First-principles data

With PBEsol, we obtain for the neutral Sb_In defect (site 3 of 6) in ordered InAs0.5Sb0.5 (space group Pm, No. 6) (24-atom cell, from the pure elements) a defect formation energy of 1.5 eV.
In the lab, LiI (Fm-3m) shows a volume of 27.00 Å³/atom (diffraction). Calculations on cubic LiI with PBEsol yield a volume of 26 Å³/atom.
With HSE03, we obtain for TiTaNbRu3 (110) (space group P4mm, No. 99) (8.6 Å film) a work function of 4.7 eV.
Calculations on Sr3RhIn3Sn2 (10-10) (space group P-62m, No. 189) (20.0 Å film) with HISS yield a calculated band gap of 0.0 eV.
With PET-OMat-S (machine-learned potential), we obtain for HfV8W3 (space group P3m1, No. 156) a volume of 15 Å³/atom.
With HSE06+D3, we obtain for an atomically thin sheet of Te2As2S (space group R-3m, No. 166) (1 layer) a calculated band gap of 1.4 eV.
With r2SCAN+rVV10, we obtain for Sr2FeReO6 (100) (space group I4/m, No. 87) (5.5 Å film) an ionization energy of 4.0 eV.
With PBEsol, we obtain for a Na-for-Sc substitution in rock-salt ScSe (space group Fm-3m, #225) (on 1 of 16 sublattice sites) a density of states within about 0.4 eV of the Fermi level of 0.563 states/eV per atom.
With HSE06, we obtain for a film with its surfaces parallel to the (101) planes of Fe3Pt2Pd (about 10 Å thick ({301} on the underlying tetragonal axes), with Ag for the outermost Pt) a work function of 4.1 eV.
Calculations on Y6ScInN8 (space group P2/m, No. 10) with CAM-B3LYP yield a calculated widest gap near the Fermi level of 4.335 eV and a calculated gap between filled and empty levels of 4.335 eV.
Calculations on the As_N defect (next to 2 Sc and 4 Y) in Y3Sc2InN6 (space group P2/m, No. 10) (1 in 12) with r2SCAN yield a lattice constant a of 4.913 Å, a lattice constant b of 4.729 Å, a lattice constant c of 7.849 Å, a mean distance from the doped site to its 6 nearest neighbours of 2.600 Å and a change in volume per atom of 8.308 %.
With PBE0, we obtain for the neutral Sr_i defect in Sr2GeO4 (space group I4/mmm, No. 139) (35-atom cell) a calculated gap between filled and empty levels of 3.247 eV.